Br2 Cu1 Li1 [P-4m2], under biaxial strain of +0.75% in the (001) plane | PBE+D3(BJ) | calculated energy band gap 1.82 eV
F13 Mn4 Rb1 [I-4] | PBE+U | net magnetization 0.89 μB per atom
O8 Ti3 Zr1 [Cm] | DFT-PBE | calculated minimum vertical band gap 2.937 eV
hcp Co [P63/mmc] | DFT-PBE (remark: doubtful) | Fermi-surface average of vF 3.490 10⁵ m/s
Ge1 Si1 Sn2 Te8 [Pmmm] | DFT (r2SCAN) | average volume per atom 32.8 Å^3/atom
Mo1 S1 Se3 Ti1 [P3m1], under biaxial strain of -3% in the (0001) plane | DFT (LDA) | density of states within about 0.4 eV of the Fermi energy 0.360 states/eV per atom
H1 Ni1 S2 [Cmcm] | DFT-PBE (remark: doubtful: it includes the strain energy of another functional's geometry) | enthalpy of formation -0.17 eV/atom
In1 Li3 [Fm-3m] | revPBE | density of states within about 0.2 eV of the Fermi energy 0.410 states/eV per atom | Fermi-surface average of vF 8.377 10⁵ m/s | GH 14.98 GPa | E_VRH 37.07 GPa | C11 30.97 GPa | C12 19.77 GPa
C7 Ge5 [P3m1], pressure: 4 GPa | r2SCAN+rVV10 | average volume per atom 11.0 Å^3/atom
C7 Ge1 Si8 [Pm], [001] axis strained uniaxially by +1.5% | PET-OMat-S (machine-learned potential) | average volume per atom 11.6 Å^3/atom
Cu1 Sn1 [P4/mmm] | PET-MAD-S 1.6 (machine-learned potential) | average volume per atom 18.4 Å^3/atom [measured: Cu1 Sn1 (P63/mmc): volume = 19.33 Å³/atom (diffraction)]
O3 Sc1 Ti1 [R-3c], in the ScLuO3 lattice | DFT-PBE | density of states within about 0.2 eV of the Fermi energy 0.663 states/eV per atom | near-EF spin polarization 99.90 % | maximum site-projected spin moment 0.850 μB
CuZnSi2O6 [R3] | DFT-PBEsol | density ρ 5.207 g/cm3 | average nearest-neighbor distance 1.818 Å | cell length a 4.751 Å | unit-cell parameter c 13.76 Å | average nearest-neighbor distance at the 6-coordinate Cu site 2.113 Å
S1 Se3 Sn2 [P3m1], under biaxial strain of -0.75% in the (0001) plane | PBE+D3(BJ) (remark: doubtful) | harmonic mean of the directional hole effective masses 0.535 m_0
Cu1 Se1 [P4/nmm], [110] axis strained uniaxially by -0.8% | PBE+D3(BJ) (remark: without LO-TO splitting) | maximum zone-center phonon frequency (no LO-TO splitting) 239 cm^-1 [measured: unstrained Cu1 Se1 (hexagonal Cu1 Se1, P63/mmc): highest zone-centre phonon = 262 cm⁻¹ (powder, micro-Raman spectroscopy)]
K1 La1 O6 Zr2 [Pmm2], in the KLaTi2O6 lattice | hybrid DFT (HSE06) | calculated energy band gap 5.08 eV
C2 Si1 Ti1 [Cm], pressure: 4 GPa | DFT-PBE | harmonic mean of the directional hole effective masses 0.820 m_0
Ga1 In5 P6 [P31m] | DFT-PBE | C13 31.04 GPa | C33 126.5 GPa | C44 27.82 GPa
SnGeO2 [P4/nmm], +4.5% biaxial strain in the (001) plane | DFT (LDA) (remark: without LO-TO splitting) | maximum zone-center phonon frequency (no LO-TO splitting) 502 cm^-1
Hf1 N5 Nb2 Zr2 [R3m], under biaxial strain of +0.8% in the (0001) plane | MACE-MPA-0 (machine-learned potential) | E_strained − E_unstrained 1.541 meV/atom | average in-plane stress (tensile positive) 2.660 GPa
N2 O1 Si2 [Cmc21], under biaxial strain of +2% in the (001) plane | DFT-PBEsol | cell length a 9.109 Å | length of lattice vector b 5.631 Å | unit-cell parameter c 4.834 Å | density ρ 2.683 g/cm3 | average nearest-neighbor distance 1.681 Å | minimum first-shell distance around O 1.647 Å [measured: N2 O1 Si2 (Cmc21): a = 8.871, b = 5.491, c = 4.85 Å (diffraction, on the paper's own axes); unstrained N2 O1 Si2 (sinoite, Cmc21): density = 2.84 g/cm³ (calculated from X-ray cell)]
TiMoN2 [P63/mmc] | DFT-PBEsol (remark: without LO-TO splitting) | maximum zone-center phonon frequency (no LO-TO splitting) 625 cm^-1
Pt1 Te4 V1 [P2/m] | PBE+D3(BJ) | minimum first-shell distance around V 2.691 Å | longest V–neighbour distance in the first coordination sphere 2.718 Å
Ge4 Pb1 [I-4m2], under biaxial strain of +1.2% in the (001) plane | SevenNet-l3i5 (machine-learned potential) | average volume per atom 27.6 Å^3/atom
AsAl2BN4 [Cm], at 4 GPa | SCAN | electron effective mass 1.11 m_0
Nb1 Te2, 2D form | PW91 | density of states within about 0.2 eV of the Fermi energy 0.774 states/eV per atom
Ti2CoCu [P4/mmm] | DFT-PBEsol | density of states within about 0.2 eV of the Fermi energy 1.150 states/eV per atom | Fermi-surface average of vF 2.761 10⁵ m/s
As1 Ta1 [P63mc] | SevenNet-l3i5 (machine-learned potential) | ΘD (elastic) 221.5 K
SrPb2Zr3O9 [Amm2] | DFT-PBEsol | average volume per atom 14.4 Å^3/atom
B1 Ga1 N2 [P3m1] | DFT-PBEsol | average volume per atom 8.6 Å^3/atom
Ba3ZrSn2O9 [P4/mmm] | MACE-MPA-0 (machine-learned potential) (remark: without LO-TO splitting) | maximum zone-center phonon frequency (no LO-TO splitting) 657 cm^-1
Rb2LaV2O7 [P-1] | DFT (r2SCAN) | maximum site-projected spin moment 0.910 μB